Formula; Symmetry; Case; Functional; Volume per atom [Å³ per atom]; lab value
ZrSiC2; P63mc; -; PET-OMat-S (machine-learned potential); 13.6; -
bismuthinite (bismuth(III) sulfide); Pnma; -2.4% axial strain in the [001] direction; r2SCAN+D3(BJ); 24.8; unstrained Bi2S3 (Pnma): volume = 25.36 Å³/atom (diffraction)